{"formula": "CsRb₄Ca₂As₃", "sg": "No. 139", "xc": "DFT-PBE", "a [Å]": 5.454, "lattice parameter c [Å]": 25.48}
{"formula": "Cd4HgTe5", "sg": "I-4", "case": "Ga substituting for Cd, 1 in 12", "xc": "DFT-PBEsol", "a [Å]": 10.26, "lattice parameter c [Å]": 6.497, "avg. dopant–NN distance (4 neighbors) [Å]": 2.709, "volumetric strain based on volume per atom [%]": -0.071}
{"formula": "Ga₃Al₃P₅As", "sg": "No. 1", "xc": "DFT-PBE", "a [Å]": 3.920, "b-axis lattice constant [Å]": 6.791, "lattice parameter c [Å]": 10.37}
{"formula": "Tl₂ZnI₄", "sg": "No. 4", "xc": "DFT-PBE", "a [Å]": 7.980, "b-axis lattice constant [Å]": 8.318, "lattice parameter c [Å]": 9.550, "mass per unit volume [g/cc]": 5.397, "mean nearest-neighbor separation [Å]": 2.890, "cell angle beta (conventional cell) [deg]": 107.6, "expt.": "a = 7.661, b = 7.971 Å (diffraction, on the paper's own axes)"}
{"formula": "TaWS₂Se₂", "sg": "No. 187", "xc": "PBE+D3(BJ)", "a [Å]": 3.290, "lattice parameter c [Å]": 12.33}
{"formula": "Li₄NiPdAs₄", "sg": "No. 12", "xc": "DFT-PBEsol", "a [Å]": 12.59, "b-axis lattice constant [Å]": 5.370, "lattice parameter c [Å]": 5.057, "mass per unit volume [g/cc]": 4.786, "mean nearest-neighbor separation [Å]": 2.519, "cell angle beta (conventional cell) [deg]": 91.03}
{"formula": "MgSnAs₂", "sg": "No. 160", "case": "substitutional germanium impurity at the arsenic site (GeAs) (next to 3 Mg and 1 Sn), 1-in-14 replacement", "xc": "DFT-PBEsol", "a [Å]": 4.280, "lattice parameter c [Å]": 20.91, "avg. dopant–NN distance (4 neighbors) [Å]": 2.587, "volumetric strain based on volume per atom [%]": 0.462}
{"formula": "LuScSi₂O₇", "sg": "No. 5", "case": "substitutional fluorine impurity at the oxygen site (FO) (site 4 of 4), 1-in-21 replacement", "xc": "DFT-r2SCAN", "a [Å]": 6.681, "b-axis lattice constant [Å]": 8.816, "lattice parameter c [Å]": 4.651, "mean shortest interatomic distance from the doping site [Å]": 1.676, "volumetric strain based on volume per atom [%]": 1.666}
{"formula": "Pt5S2Se8", "sg": "P1", "case": "V substituting for Pt (site 1 of 5), 1 in 10", "xc": "rVV10", "a [Å]": 3.764, "b-axis lattice constant [Å]": 5.218, "lattice parameter c [Å]": 16.39, "avg. dopant–NN distance (6 neighbors) [Å]": 2.545, "volumetric strain based on volume per atom [%]": 0.244}
{"formula": "Ni2AsBi", "sg": "P-6m2", "xc": "DFT-PBEsol", "a [Å]": 3.808, "lattice parameter c [Å]": 5.226}
{"formula": "InP", "case": "(001) surface slab, ca. 14 Å thick", "xc": "DFT-PBE", "a [Å]": 3.913, "mean nearest-neighbor separation [Å]": 2.734, "geometric thickness (center to center of the outermost atoms) [Å]": 11.16}
{"formula": "HfTiSi₂", "sg": "No. 11", "xc": "DFT-PBE", "a [Å]": 5.143, "b-axis lattice constant [Å]": 3.715, "lattice parameter c [Å]": 6.750, "mass per unit volume [g/cc]": 7.276, "mean nearest-neighbor separation [Å]": 2.538, "cell angle beta (conventional cell) [deg]": 90.94}
{"formula": "Li₂CuVS₄", "sg": "No. 111", "xc": "DFT-PBEsol", "a [Å]": 5.896, "lattice parameter c [Å]": 5.288}
{"formula": "In₄SbP₃", "sg": "No. 215", "case": "substitutional germanium impurity at the antimony site (GeSb), 1-in-4 replacement", "xc": "DFT-r2SCAN", "a [Å]": 6.040, "avg. dopant–NN distance (4 neighbors) [Å]": 2.574, "volumetric strain based on volume per atom [%]": -1.343}
{"formula": "A15 V₃Ga", "sg": "No. 223", "xc": "DFT-PBE", "a [Å]": 4.787, "expt.": "a = 4.818 Å"}
{"formula": "HfTiSi₄", "sg": "No. 22", "xc": "DFT-PBE", "a [Å]": 4.939, "b-axis lattice constant [Å]": 8.464, "lattice parameter c [Å]": 8.758}
{"formula": "Ti3MoCN3", "sg": "Amm2", "case": "W substituting for Mo, 1 in 4", "xc": "DFT-PBEsol", "a [Å]": 2.992, "b-axis lattice constant [Å]": 6.004, "lattice parameter c [Å]": 8.524, "avg. dopant–NN distance (6 neighbors) [Å]": 2.134, "volumetric strain based on volume per atom [%]": 0.088}
{"formula": "MgZnO2", "sg": "P-4m2", "case": "Cu substituting for Zn, 1 in 8", "xc": "DFT-PBE", "a [Å]": 3.269, "lattice parameter c [Å]": 4.578, "avg. dopant–NN distance (4 neighbors) [Å]": 2.014, "volumetric strain based on volume per atom [%]": -0.104}
{"formula": "Ge₂SbAuTe₅", "sg": "No. 156", "xc": "rVV10", "a [Å]": 4.301, "lattice parameter c [Å]": 16.39}
{"formula": "MoNiP", "sg": "No. 189", "xc": "DFT-PBEsol", "a [Å]": 5.795, "lattice parameter c [Å]": 3.707, "expt.": "a = 5.861, c = 3.704 Å (ordered Fe2P (C22) type, X-ray diffraction)"}
{"formula": "MoSSe", "sg": "No. 6", "xc": "PBE+D3(BJ)", "a [Å]": 5.561, "b-axis lattice constant [Å]": 3.212, "lattice parameter c [Å]": 12.43}
{"formula": "WSiC₂", "sg": "No. 156", "xc": "DFT-PBE", "a [Å]": 3.114, "lattice parameter c [Å]": 11.15}
{"formula": "V₂CN", "sg": "No. 123", "case": "substitutional boron impurity at the carbon site (B(C)), 12.5% B doping", "xc": "DFT-r2SCAN", "a [Å]": 2.918, "lattice parameter c [Å]": 4.143, "avg. dopant–NN distance (6 neighbors) [Å]": 2.104, "volumetric strain based on volume per atom [%]": 0.472}
{"formula": "SiGe3S8", "sg": "C2", "xc": "DFT-PBE", "a [Å]": 8.460, "b-axis lattice constant [Å]": 8.379, "lattice parameter c [Å]": 8.321}
{"formula": "InGa3AlSb5", "sg": "Cm", "case": "Sn substituting for Sb (next to 1 Ga and 3 In), 1 in 15", "xc": "DFT-PBE", "a [Å]": 7.716, "b-axis lattice constant [Å]": 4.466, "lattice parameter c [Å]": 18.40, "avg. dopant–NN distance (4 neighbors) [Å]": 2.744, "volumetric strain based on volume per atom [%]": -0.130}
{"formula": "Se", "sg": "P3121", "case": "As substituting for Se, 1 in 27", "xc": "PBE+D3(BJ)", "a [Å]": 4.036, "lattice parameter c [Å]": 5.109, "avg. dopant–NN distance (2 neighbors) [Å]": 2.474, "volumetric strain based on volume per atom [%]": -2.156}
{"formula": "Li₅Al₄", "sg": "No. 164", "xc": "DFT-PBEsol", "a [Å]": 4.443, "lattice parameter c [Å]": 8.387, "mass per unit volume [g/cc]": 1.652, "mean nearest-neighbor separation [Å]": 2.721, "minimum atomic pair distance r_min [Å]": 2.714}
{"formula": "NiSi", "sg": "No. 59", "xc": "DFT-PBEsol", "a [Å]": 2.964, "b-axis lattice constant [Å]": 3.263, "lattice parameter c [Å]": 4.677, "mass per unit volume [g/cc]": 6.371, "mean nearest-neighbor separation [Å]": 2.334, "minimum atomic pair distance r_min [Å]": 2.334, "expt.": "a = 3.027 Å (powder XRD, on the paper's own axes); NiSi (B31 (MnP type), Pnma): density 5.86 g/cm³"}
{"formula": "C40 NbSi₂", "sg": "No. 180", "case": "substitutional vanadium impurity at the niobium site, 16.7% V doping", "xc": "DFT-PBEsol", "a [Å]": 4.730, "lattice parameter c [Å]": 6.536, "avg. dopant–NN distance (10 neighbors) [Å]": 2.648, "volumetric strain based on volume per atom [%]": -2.018}
{"formula": "Ta2W3C2N3", "sg": "P3m1", "xc": "DFT-PBEsol", "a [Å]": 2.908, "lattice parameter c [Å]": 14.22}
{"formula": "Y₃Sc₄N₇", "sg": "No. 12", "xc": "DFT-PBE", "a [Å]": 11.01, "b-axis lattice constant [Å]": 3.314, "lattice parameter c [Å]": 9.965, "mass per unit volume [g/cc]": 5.000, "mean nearest-neighbor separation [Å]": 2.298, "cell angle beta (conventional cell) [deg]": 95.88}
{"formula": "InGa₂N₃", "sg": "No. 119", "case": "substitutional tin impurity at the gallium site (SnGa), (001) biaxial strain ε_∥ = +2% (ordered-cell indexing), 1 of 10 sublattice sites", "xc": "DFT-PBEsol", "a [Å]": 3.348, "lattice parameter c [Å]": 14.03, "avg. dopant–NN distance (4 neighbors) [Å]": 2.099, "volumetric strain based on volume per atom [%]": 2.066}